SevenNet-0 (machine-learned potential) gives RuPtO<sub>4</sub> in Cmmm a highest zone-centre vibration of the computed cell of 646.8 cm⁻¹.

DFT (PBEsol) gives BaSr<sub>2</sub>ZrAl<sub>2</sub>O<sub>9</sub> in P-3m1 (under biaxial strain of -1% in the (0001) plane) a density of states within about 0.4 eV of the Fermi level of 0.627 states/eV per atom, an energy relative to the unstrained cell of 2.242 meV/atom and a mean in-plane stress, positive in tension of -2.938 GPa.

OFR2 predicts that ZrSnSe<sub>3</sub>Te in P3m1 has a density of states within about 0.2 eV of the Fermi level of 0.195 states/eV per atom.

AM05 gives KBaBi in F-43m a birefringence (extraordinary less ordinary index) of 0.000.

SCAN gives Pd<sub>2</sub>AgSn in P4/mmm (remark: doubtful: it includes the strain energy of another functional's geometry) a formation energy of -0.28 eV per atom.

hybrid DFT (HSE06) gives Nb<sub>2</sub>AgC in R-3m a volume of 15.1 Å³ per atom.

rMS-RPBEl gives TlCdRhF6 in P312 (remark: doubtful) a hole mass (harmonic mean over directions) of 5.152 m_e.

hybrid DFT (HSE06) predicts that La10PN in P2/m has a density of states within about 0.4 eV of the Fermi level of 0.991 states/eV per atom.

r2SCAN+SOC predicts that Zr2N in I41/amd (+4.5% biaxial strain in the (001) plane) has a volume of 17.3 Å³ per atom.

hybrid DFT (HSE06) gives In<sub>2</sub>Ga<sub>4</sub>NP<sub>4</sub>As in P1 ((100) in-plane biaxial strain of +1%, no out-of-plane cell relaxation) a calculated band gap of 0.94 eV.

DFT (PBEsol) predicts that magnesium boron nitride (Mg<sub>3</sub>BN<sub>3</sub>) in P4/mmm (under uniaxial strain of -2.4% in the [110] direction) has a volume of 10.5 Å³ per atom. As measured, unstrained Mg3BN3 (P63/mmc) has a volume of 12.46 Å³/atom (diffraction).

DFT (PBEsol) gives CdO in R3m a volume of 16.1 Å³ per atom. Experimentally, CdO (Fm-3m) has a volume of 12.94 Å³/atom (diffraction).

hybrid DFT (HSE06) predicts that Nb2VC3 in P-3m1 has a lowest optical phonon at the zone centre (negative if imaginary) of 137.1 cm⁻¹.

DFT (r2SCAN) predicts that rhombohedral barium bismuthate ((11-20) in-plane biaxial strain of +2.25%, no out-of-plane cell relaxation) has a mean in-plane stress, positive in tension of 5.168 GPa.

r2SCAN+rVV10 gives GeSb4STe6 in P-3m1 a volume of 30.5 Å³ per atom.

DFT (LDA) gives GaAl2P3 in Immm a volume of 15.9 Å³ per atom.